Computed values

Ag2CdSnSeS3 in Cm by DD-RSH-CAM with spin-orbit coupling -> computed DD-RSH-CAM minimum direct gap minus fundamental gap 0.00 eV
monoclinic Al2As3In in Cc by r2SCAN, without spin-orbit coupling, at 300 K -> electron density-of-states effective mass 0.11 m_e, hole density-of-states effective mass 1.39 m_e
hexagonal AlN2Ti3 in P63/mmc, (0001) surface plane by r²SCAN -> surface formation energy 2.44 J/m²
EuMg2Ag in Cmcm, (112) surface by r²SCAN -> surface formation energy 0.79 J/m²
ScMgCo4B4 in P4/mmm by r²SCAN -> magnetic moment 0.00 μB/atom
tetragonal Sn3SrTe4 in P4/mmm by r2SCAN+rVV10 -> lowest antisite pair formation energy 0.21 eV
orthorhombic Sb2Sc5 in Cmcm, (010) surface plane by r2SCAN+rVV10 -> surface formation energy 1.01 J/m²
cubic Cl6LiMoRb2 in Fm-3m, (111) surface plane by the study of adsorption in HSE06+D4 (starting from r2SCAN's structures) -> ΔE_ads(CO) at the HSE06-D4 level -0.31 eV
monoclinic Al16MgNi7O32 in Cm by r2SCAN+U -> volume 9.4 Å³/atom
cubic ordered GaAs0.875P0.125 in F-43m, (100) surface plane by r²SCAN -> surface formation energy 1.00 J/m²
tetragonal MgP2 in P41212 by r²SCAN -> bulk modulus B 58 GPa
monoclinic BiInS in C2/m by r2SCAN+rVV10 -> computed smallest direct gap 0.73 eV
monoclinic Pd6SbSr2 in C2/m by r2SCAN+rVV10 -> bulk modulus B 103 GPa
tetragonal AlGaHgS4 in I-4 by r²SCAN -> volume 22.9 Å³/atom
Pd4Zn in R-3m by r2SCAN+rVV10 -> modulus of elasticity in shear 61 GPa, E-modulus 165 GPa
tetragonal Ag2MnSnTe4 in I-42m, (001) surface plane by r²SCAN -> Ead of H using r²SCAN 0.72 eV
orthorhombic GePtY in Pnma by r²SCAN -> magnetic moment 0.00 μB/atom
triclinic Mg3O24P6V4 in P-1 by r2SCAN+U -> magnetic moment 0.00 μB/atom
Sr15HgCo8Nb8O48 in I-4, (101) surface, no spin by r2SCAN+U -> surface formation energy 1.75 J/m²
rhombohedral ErOSi in R-3m by HSE06 (remark: 4f levels left out) -> computed energy gap 1.22 eV
trigonal I8Mo3 in P-3m1 by r2SCAN+rVV10 -> sliding barrier ΔE_slide 2.69 meV/Å^2, sliding barrier ΔE_slide (larger value if there are two inequivalent gaps) 2.69 meV/Å^2
Na2GeO3 in Cmc21 by the study of doping limits (r2SCAN+rVV10, against HSE06's band edges) -> n-type pinning energy below the CBM -0.43 eV, p-type Fermi-level pinning energy above the valence-band maximum 0.80 eV
orthorhombic AgCdInS3 in C2221 by an optimally tuned hybrid (PBE-based, with a spin-orbit correction) -> computed Eg,dir − Eg,fund (OT hybrid functional) 0.00 eV
La7Ag8InO16 in R-3m by B3LYP -> magnetic moment 0.00 μB/atom
orthorhombic BrCl2NPr2 in Ibam by r2SCAN+rVV10 -> volume 25.2 Å³/atom
hexagonal Ge17N18TaZr36 in P-6m2 by r2SCAN, harmonic -> minimum optical phonon frequency at q = 0 (r2SCAN, imaginary given as negative) 17 1/cm, largest vibrational wavenumber at the Brillouin-zone centre (r2SCAN, LO shift omitted) 523 1/cm, r2SCAN minimum phonon frequency ω_min over cell-doubling modes (< 0 if imaginary) -28 1/cm, largest-magnitude imaginary frequency in the r2SCAN phonon spectrum (shown as negative, 0 if none) -28 1/cm, phonon cutoff frequency from r2SCAN 523 1/cm
Ag2BeSnS4 in I-42m by r²SCAN -> crystallographic density Dx 4.63 g/cm³, signed distance to the hull of all other phases (positive above) 36 meV/atom, crystal binding energy relative to isolated atoms 3.59 eV/atom
orthorhombic BeHg2Te3 in Cmc21, Br in an interstitial position (Br_i) by r2SCAN+rVV10 (remark: may include the filling of a band, with the framework broken) -> binding energy (BE) of one additional Br atom -1.37 eV
triclinic O16OsSi7 in P1 by r²SCAN -> volume 15.1 Å³/atom
monoclinic Bi2Sr in P21/m by HSE06 -> computed energy gap 0.00 eV
C15 TaV2 in Fd-3m by LDA -> volume 14.2 Å³/atom [observed: volume = 15.29 Å³/atom (diffraction)]
cubic B3Ba4N6Na in Im-3m, pH: 7 by a Pourbaix diagram (r2SCAN, with tabulated energies of ions and oxides) -> aqueous decomposition free energy ΔG_pbx at 1.23 V and pH 7 3.23 eV/atom, mole fraction of constituent elements other than O and H leached or evolved as gas at 1.23 V, pH 7 100 %, volume ratio of oxygen-containing solid products to the parent phase at pH 7 and 1.23 V 0.0